{"formula": "orthorhombic Cr2CuNaS4", "sg": "Ima2", "xc": "r²SCAN", "volume [Å^3/atom]": 16.9}
{"formula": "triclinic Cr3O4", "sg": "P-1", "xc": "HSE", "volume [Å^3/atom]": 10.8}
{"formula": "tetragonal Ru2CeB2", "sg": "I4/mmm", "measured": "Ru2CeB2 (F222): volume 14.73 Å³/atom (diffraction)", "xc": "r²SCAN", "volume [Å^3/atom]": 15.4}
{"formula": "monoclinic Ag5Li7S6", "sg": "C2", "xc": "r²SCAN+rVV10", "volume [Å^3/atom]": 17.0}